Compound  Space group  Theory  Volume [Å³ per atom]  lab value
triclinic MnGaSb2O6  No. 1  r2SCAN+rVV10  14.7  -
V2BC  Cmcm  DFT (r2SCAN)  9.1  -
V2O3  Ia-3  DFT (r2SCAN)  10.2  V2O3 (R-3c): volume = 9.91 Å³/atom (diffraction)
KNbF6  Cmcm  DFT (PBE)  27.6  KNbF6 (P-4c2): volume = 16.85 Å³/atom (diffraction)
tetragonal Tl2HgSnSe4  No. 121  DFT (r2SCAN)  29.0  -
tetragonal K2Sr(O2)2  No. 122  DFT (r2SCAN)  18.1  -
monoclinic ScWO4  No. 4  r2SCAN+U  11.6  -
orthorhombic WFeSi  No. 63  DFT (r2SCAN)  12.3  -